DFT results

HISS gives ordered NaIn0.5Ga0.5Te2 in I-42m, #121 a volume of 36 Å³ per atom. MACE-MPA-0 (machine-learned potential) gives tetragonal PdO (under uniaxial strain of +3% in the [001] direction) a volume of 13 Å³ per atom. Experiment gives unstrained PdO (P42/mmc) a volume of 12.23 Å³/atom (diffraction). r2SCAN predicts that ZrSi2Ge3 in P3m1, #156 has a volume of 24 Å³ per atom. GFN1-xTB (tight binding) predicts that ordered Si0.5Sn0.5 in Fmmm, #69 (remark: doubtful: it relaxed to a cell whose proportions differ from the given one's by over 8%) has a volume of 28 Å³ per atom. HSE06 predicts that Ti3Ir2CuGa2Al in Amm2, #38 has a volume of 15 Å³ per atom. PBEsol gives Ba2OTe in P4/nmm, #129 a volume of 31 Å³ per atom. As measured, it has a volume of 31.49 Å³/atom (200 K, diffraction). r²SCAN+D3(BJ)-ATM gives H2MgO2 in Cm a volume of 8 Å³ per atom. As measured, H2MgO2 (P-3m1) has a volume of 8.15 Å³/atom (diffraction). PET-OMat-S (machine-learned potential) gives ZrRuCoP2 in I-4m2 a volume of 14 Å³ per atom. r2SCAN predicts that SrPd2GeP in I4mm, #107 has a volume of 19 Å³ per atom. HSE06 gives La2GaSi2 in P4/mbm, #127 a volume of 24 Å³ per atom. PET-OMat-S (machine-learned potential) predicts that MoPt2 in Immm, #71 (biaxially strained by +1.6% in the (100) plane) has a volume of 16 Å³ per atom. In experiments on unstrained MoPt2 (Immm), the volume is 14.77 Å³/atom (diffraction). r2SCAN predicts that ordered TaSi1.5Ge0.5C2 in I-4m2, #119 has a volume of 14 Å³ per atom. rev-vdW-DF2 predicts that ordered Ge0.5Si0.5C in P-6m2, #187 (P = 1.5 GPa) has a volume of 14 Å³ per atom. PBEsol gives Ru3ZnGa2 in P4/mmm, #123 a volume of 13 Å³ per atom. r2SCAN predicts that BaMg3La2 in P4/mmm (-3% uniaxial strain along [110]) has a volume of 34 Å³ per atom. LDA predicts that Al4AsTe3 in I4/mmm has a volume of 22 Å³ per atom. r2SCAN gives Fe2BiSbO8 in Immm (+2.4% uniaxial strain along [100]) a volume of 12 Å³ per atom. N12 gives TiRuAl2 in Fm-3m, #225 a volume of 14 Å³ per atom. MACE-MPA-0 (machine-learned potential) gives In4BiSb3 in P-43m, #215 a volume of 37 Å³ per atom. r2SCAN predicts that RbBaSrO6Cl in R3m, #160 has a volume of 16 Å³ per atom. LDA gives WH in P63/mmc, #194 (biaxially strained by -4.5% in the (0001) plane) a volume of 8 Å³ per atom. PBEsol gives CuAgSn in R-3m, #166 a volume of 19 Å³ per atom. PET-MAD-S 1.6 (machine-learned potential) gives BaPdLiIn in R3m, #160 a volume of 27 Å³ per atom. LDA predicts that W2Ru3Ir3 in P-6m2 has a volume of 14 Å³ per atom.